formula, symmetry, system, theory, remark, result, experimental value
RuNdSi2, P21/m, (0 1 0)-oriented surface, r2SCAN meta-GGA, -, γ_surf 1.56 J/m², -
Sr3Ge2Te6, R-3c, -, HSE06 hybrid DFT, -, formation energy -1.04 eV/atom, -
ordered Cs0.5K1.5SiAs2, Pmma, -, r²SCAN+rVV10, -, crystal density 3.01 g/cc; signed distance to the hull of all other phases (positive above) 119 meV per atom; cohesive energy 3.02 eV/atom, -
ordered In0.5Ga1.5S3, Pc, -, "the study of doping limits (r²SCAN+rVV10, against HSE06's band edges)", -, p-type pinning level E_pin − E_VBM 0.31 eV, -
AuPd2Se6, R-3, -, r²SCAN+rVV10, -, magnetic moment 0.00 μB/atom, -
WFe2MgSr6O14, P4, -, r²SCAN+U, -, mass loss as O2 in the first decomposition step 1.5 %, -
Ba2NF, R-3m, -, r²SCAN+rVV10, -, magnetic moment 0.00 μB/atom, -
Gd3NiAlO7, P63, (11-20) surface, the study of adsorption in HSE06+D4 (starting from r²SCAN's structures), -, C adsorption energy (HSE06+D4) 5.11 eV; HSE06-D4 adsorption energy of H2O -1.50 eV; difference in adsorption energies (C minus H2O) at the HSE06-D4 level 6.61 eV, -
TiSi2-type TiGe2, -, "(0 1 1)-oriented surface, slab: large", "BEEF-vdW, on RPBE's structures", -, "ΔE_ads of H* (DFT, BEEF-vdW) 0.03 eV; ΔE_ads of N* (DFT, BEEF-vdW) -0.67 eV; E_ads(H) − E_ads(N) (BEEF-vdW) 0.70 eV", -
TaSnHf2InRb4O12, P3m1, -, r2SCAN meta-GGA, -, hydrogenic donor ionization energy E_D 62.9 meV; a_B* of a hydrogen-like donor 7.5 Å; effective static dielectric constant seen by a point charge 14.7, -
ZnSr2O3, Immm, -, r²SCAN+U, -, magnetic moment 0.00 μB/atom, -
InCdAsS, R3m, -, "the study of doping limits (r²SCAN+rVV10, against HSE06's band edges)", -, n-type doping limit below the CBM -0.53 eV, -
Ti5SbSe3, Cm, -, r²SCAN+D3, -, crystal density 5.90 g/cc; signed distance to the hull of all other phases (positive above) 62 meV per atom; DOS at the Fermi level 0.64 per eV per atom, -
GaV3Si5, P3121, (03-31)-oriented surface, r2SCAN meta-GGA, -, electron work function 4.45 eV, -
MgCu4O5, I4/m, -, r2SCAN meta-GGA, -, maximum local moment m_max 0.58 μB; volume magnetization μ_0M 0.00 T; ferromagnetic stabilization energy relative to the lowest competing magnetic order -61 meV per magnetic atom, -
KLa2AgTe4, P2/m, -, "derived from HSE06, and from the study of doping limits (r²SCAN+rVV10, against HSE06's band edges)", -, doping-limit window width 0.54 eV, -
Ta3HfCu3O12, R-3, -, r2SCAN meta-GGA, -, rigidity modulus 103 GPa; Young's modulus (Y) 268 GPa, -
NiW4S8, P63mc, -, r²SCANh, -, magnetic moment 0.00 μB/atom, -
Fe3Mn3BP2, P-62m, (21-31)-oriented surface, r2SCAN meta-GGA, -, γ_surf 2.03 J/m², -
MoMgO4, P-1, -, r2SCAN meta-GGA, -, atomic volume 13.1 Å^3/atom, "MoMgO4 (C2/m): volume 13.23 Å³/atom (293 K, diffraction)"
CsCaAs, P4/nmm, -, r2SCAN meta-GGA, -, crystal density 3.70 g/cc; cohesive energy 2.94 eV/atom, -
Al6As4S3, Cmc21, (5 1 0)-oriented surface, r²SCAN+rVV10, -, γ_surf 0.76 J/m², -
Ni2B, I4/mcm, -, r2SCAN meta-GGA, -, incompressibility 277 GPa, "bulk modulus 236.8 GPa (powder, high-pressure X-ray diffraction)"
Cs3BSe3, R-3c, -, r2SCAN meta-GGA, -, formation energy -1.09 eV/atom, -
ordered Ge0.25Si0.75, R-3m, -, HSE06 hybrid DFT, -, theoretical smallest valence-to-conduction band separation at the same k-point 0.96 eV; theoretical electronic band gap E_g with SOC included 0.92 eV; crystal density 3.14 g/cc; signed distance to the hull of all other phases (positive above) 9 meV per atom, -
InReFe2, Cmcm, (0 1 0)-oriented surface, RPBE, -, ΔE_ads(OH) at the RPBE level 0.39 eV, -
Ir4GaGe3, Pm, (001) surface, r2SCAN meta-GGA, "on the Ga side of (001), O next to Ga, H to Ir", "H2O dissociation barrier relative to the adsorbed molecule at the r2SCAN level 0.51 eV; r2SCAN transition-state energy for H2O dissociation -0.08 eV; energy of dissociatively adsorbed H2O with adjacent fragments, using the r²SCAN functional -1.05 eV", -
Pt2Ru5Zr4Hf2, I4/mmm, (0 0 1)-oriented surface, "BEEF-vdW, on RPBE's structures", -, "ΔE_ads of H* (DFT, BEEF-vdW) -0.26 eV; E_ads of OH (BEEF-vdW) 0.08 eV; BEEF-vdW adsorption energy of H relative to that of OH -0.34 eV", -
CaTlCsSi4O10, P-1, -, GGA-PBEsol, -, weighted surface energy γ̄ (Wulff shape) 0.63 J/m²; surface area fraction of the dominant form on the equilibrium crystal shape 33 %; flatness of the Wulff construction 1.35; particle elongation (Gibbs–Wulff construction) 1.54; E_f of a 5 nm nanoparticle -2.582 eV/atom, -
CsCl-type RhSc, -, -, r2SCAN meta-GGA, -, crystal density 7.42 g/cc; signed distance to the hull of all other phases (positive above) -132 meV per atom; cohesive energy 5.81 eV/atom; DOS at the Fermi level 0.27 per eV per atom, -
NaNbS6, Cmcm, -, r2SCAN meta-GGA, -, formation energy -0.57 eV/atom, -
ordered Mg0.5Cd0.5S, Pna21, -, r²SCAN+rVV10, -, formation energy -1.22 eV/atom, -